| Formula | Space group | System | experimental value | Theory | Remark | Theoretical E_g (direct) [eV] |
|---|---|---|---|---|---|---|
| Sr₂ZrSnO₆ | I4/m | +1.6% uniaxial strain along [001], other dimensions held | - | LAK | - | 4.903 |
| cuprite (cuprous oxide) | - | +1.5% uniaxial strain along [111] | unstrained Cu2O (cuprite, Pn-3m): band gap 2.17 eV (single crystal, 1.2 K, optical absorption) | HSE06+D3(BJ) | - | 2.076 |
| InAl₂PAs₂ | Imm2 | - | - | HSE06@PBE | - | 2.066 |
| GeSi₅N₈ | Pm | -3% biaxial strain in the (001) plane | - | HSE06@PBE | - | 5.698 |
| Al₄Sb₃P | P-43m | +3% uniaxial strain along [111], other dimensions held | - | GW (G₀W₀@PBE) | - | 1.352 |
| In₃GaAlP₅ | Imm2 | +5.4% shear strain between [100] and [010] | - | PBEsol | - | 0.959 |
| wurtzite GaN | P63mc | - | band gap 3.4 eV (wurtzite, optical) | GW (G₀W₀@PBE) | - | 3.126 |
| CaMg₂PBi | P3m1 | +1.2% biaxial strain in the (11-20) plane | - | GW (G₀W₀@LDA) | - | 0.889 |
| In₂GaAlO₆ | Cm | +1.5% uniaxial strain along [010] | - | HSE06@PBE | - | 3.623 |
| PbZnSe₂ | P-6m2 | - | - | HSE06 | doubtful: the step to a band edge, which was taken from another method's bands, may not hold here | 0.707 |
| GaSc₃O₆ | R3 | - | - | PBE0 | - | 7.093 |
| Ga₃AlAs₄ | P3m1 | +1.2% uniaxial strain along [0001] | Ga0.75Al0.25As (alloy, F-43m): band gap 1.81 eV (film, 300 K, direct, reflectivity) | GW (G₀W₀@PBE) | - | 1.351 |